{"compound": "trigonal magnesium tin zinc oxide MgSnZn2O4", "space_group": "No. 156", "method": "SevenNet-l3i5 (machine-learned potential)", "volume [Å³/atom]": 13.9}
{"compound": "thiospinel CoNi2S4", "system": "+2% biaxial strain in the (100) plane", "method": "PBE", "volume [Å³/atom]": 15.1}
{"compound": "hexagonal MoSSe", "space_group": "No. 186", "method": "PBE+D3(BJ)", "volume [Å³/atom]": 18.4}
{"compound": "Cu3Al3N2F6", "space_group": "P-4m2", "system": "at 4 GPa", "method": "PBE", "volume [Å³/atom]": 10.4}
{"compound": "tetragonal SnSi4C5", "space_group": "No. 119", "method": "PET-OMat-S (machine-learned potential)", "volume [Å³/atom]": 11.5}
{"compound": "tetragonal Zr3GeO8", "space_group": "No. 121", "system": "-2% uniaxial strain along [110]", "method": "PBE", "volume [Å³/atom]": 11.1, "lab value": "unstrained Zr3GeO8 (I-42m): volume = 10.91 Å³/atom (diffraction)"}
{"compound": "Ge3Si7", "space_group": "R3m", "system": "-1.5% biaxial strain in the (0001) plane", "method": "Tersoff (force field)", "volume [Å³/atom]": 20.3}
{"compound": "trigonal hafnium zirconium oxide HfZr2O6", "space_group": "No. 164", "system": "at 2 GPa", "method": "PBE", "volume [Å³/atom]": 11.0}
{"compound": "MnSO4", "space_group": "Cmcm", "system": "no spin", "method": "AM05", "volume [Å³/atom]": 9.6, "lab value": "MnSO4 (Cmcm): volume = 12.09 Å³/atom (diffraction)"}
{"compound": "Ge3Sn", "space_group": "P3m1", "method": "GFN1-xTB (tight binding)", "volume [Å³/atom]": 26.2}
{"compound": "hcp Hf", "method": "PET-OMat-S (machine-learned potential)", "volume [Å³/atom]": 22.4, "lab value": "volume = 22.35 Å³/atom (diffraction)"}
{"compound": "hexagonal lead strontium titanium oxide PbSrTi2O6", "space_group": "No. 187", "method": "SevenNet-l3i5 (machine-learned potential)", "volume [Å³/atom]": 14.0}
{"compound": "rhombohedral AlB4N5", "space_group": "No. 160", "system": "+2% biaxial strain in the (10-10) plane", "method": "PET-MAD-S 1.6 (machine-learned potential)", "volume [Å³/atom]": 7.0}
{"compound": "tetragonal GeInSbTe4", "space_group": "No. 119", "method": "PET-OMat-S (machine-learned potential)", "volume [Å³/atom]": 32.2}
{"compound": "KLiTa2O6", "space_group": "R3", "method": "PBE", "volume [Å³/atom]": 12.9}
{"compound": "rhombohedral iron nickel oxide Fe5NiO8", "space_group": "No. 166", "system": "+0.5% biaxial strain in the (0001) plane", "method": "PBE", "remark": "not the ground state", "volume [Å³/atom]": 10.8}
{"compound": "trigonal In3PSb2", "space_group": "No. 156", "method": "r2SCAN", "volume [Å³/atom]": 31.9}
{"compound": "hcp Sn", "space_group": "P63/mmc", "system": "started as hcp", "method": "r2SCAN", "volume [Å³/atom]": 27.0, "lab value": "Sn (I41/amd): volume = 27.05 Å³/atom (diffraction)"}
{"compound": "cubic AlF3", "system": "-3% biaxial strain in the (001) plane", "method": "LDA", "volume [Å³/atom]": 10.8, "lab value": "unstrained AlF3 (R-3c): volume = 10.90 Å³/atom (diffraction)"}
{"compound": "orthorhombic molybdenum oxide MoO3", "space_group": "No. 63", "method": "LDA", "volume [Å³/atom]": 11.8, "lab value": "MoO3 (Pnma): volume = 12.69 Å³/atom (diffraction)"}
{"compound": "MgCd2ZnTe4", "space_group": "Cm", "system": "-2% biaxial strain in the (001) plane", "method": "PET-OMAD-S (machine-learned potential)", "volume [Å³/atom]": 31.8}
{"compound": "cubic nickel germanide NiGe", "space_group": "No. 221", "method": "PBE", "volume [Å³/atom]": 13.2, "lab value": "NiGe (Pnma): volume = 13.40 Å³/atom (diffraction)"}
{"compound": "tetragonal titanium lutetium aluminum oxide TiLuAl2O6", "space_group": "No. 123", "method": "SevenNet-0 (machine-learned potential)", "volume [Å³/atom]": 9.6}
{"compound": "InGa3As4", "space_group": "Amm2", "system": "+3% biaxial strain in the (001) plane", "method": "SevenNet-0 (machine-learned potential)", "volume [Å³/atom]": 25.9}